{"compound": "tetragonal Pd8Au", "space_group": "No. 139", "method": "DFT (PBE)", "cell volume per atom [A^3/atom]": 16}
{"compound": "tetragonal La4MgZn5", "space_group": "No. 83", "method": "DFT (PBE)", "cell volume per atom [A^3/atom]": 26}
{"compound": "cubic Ni5Co4Se8", "space_group": "No. 216", "method": "DFT (PBE)", "cell volume per atom [A^3/atom]": 17}
{"compound": "orthorhombic FeVO4", "space_group": "No. 20", "method": "r2SCAN+U", "cell volume per atom [A^3/atom]": 21, "experiment": "FeVO4 (Cmcm): volume 11.86 Å³/atom (diffraction)"}